First-principles data

Formula, Space group, Case, experimental value, Functional, Remark, Result
CrB-type VB(001) surface, -, slab thickness = 7.4 Å, "bulk VB (Cmcm): band gap 0 eV (metallic, no gap)", r²SCAN, -, theoretical band gap 0.00 eV
rhombohedral CdSiAs2(11-20) surface, R3m, slab thickness = 6.1 Å, -, GGA-PBEsol, -, avg. NN distance r_NN 2.411 Å; z_max − z_min of the slab's atomic positions 4.973 Å; smallest interatomic separation 2.308 Å
tetrataenite (FeNi), -, "(101)-oriented surface, slab thickness = 8.1 Å", -, PET-OMat-S (machine-learned potential), -, E_surf 2.15 J/m²
monoclinic Y2K2SO3, Pm, -, -, GGA-PBEsol, -, total (electronic + ionic) dielectric constant 18.7
t-ZrO2, -, -, volume 11.16 Å³/atom (diffraction), GGA-PBEsol, -, mean atomic volume 11.0 Å^3/atom
Zr2Ir, I4/mcm, "(101) surface, 6.4 Å film", -, r²SCAN, -, WF 3.83 eV
orthorhombic BiInNi2(100) surface, Pmn21, slab thickness = 4.0 Å, -, GGA-PBEsol, -, E_surf 0.89 J/m²
Sb2Te3, -, "Si(Sb) in a sheet, Si doping level: 25%", -, LDA, doubtful, WF 4.94 eV